First-principles data

We ran HSE06 on SrCu2GeSe4 [#40] and found that its calculated least direct gap is 1.85 eV.
We ran HSE06 on Tl2TiF6 [#164] and found that its calculated least direct gap is 5.02 eV.
When LaBi2Te2I5 [#6] is calculated with HSE06+D3, the calculated least direct gap is 1.81 eV, the density is 6.34 g/cm³ and the energy above competing phases is 40 meV/atom.
We ran HSE06 on KSnBiAs2 [R3m] and found that its calculated least direct gap is 0.87 eV.
We ran HSE06+D3 on bismuth thioiodide [#59] and found that its calculated least direct gap is 1.78 eV, its density is 6.20 g/cm³ and its energy above competing phases is 78 meV/atom. In experiments on BiSI (Pnma), the smallest direct gap is 1.63 eV (room-temperature photoluminescence peak) and the density is 6.87 g/cm³ (298 K, X-ray).
When BiCdI2 [#166] is calculated with HSE06, the calculated least direct gap is 0.58 eV.
When CuC4N3 [P1] is calculated with HSE06, the calculated least direct gap is 3.72 eV.
When Bi2MgO6 [P42/mnm] is calculated with HSE06, the calculated least direct gap is 1.04 eV. Experimentally, Bi2MgO6 (P42/mnm) has an optical gap of 1.61 eV (diffuse reflectance).
When Nd2MgTi4O12 [#6] is calculated with HSE06 (remark: 4f levels left out), the calculated least direct gap is 4.53 eV.
We ran r2SCAN on CaPtO3 [Cmcm] and found that its calculated least direct gap is 1.76 eV.
When 1T-platinum disulphide [#164] is calculated with HSE06, the calculated least direct gap is 1.68 eV.
We ran HSE06 on TiNF [Pbcm] and found that its calculated least direct gap is 2.46 eV.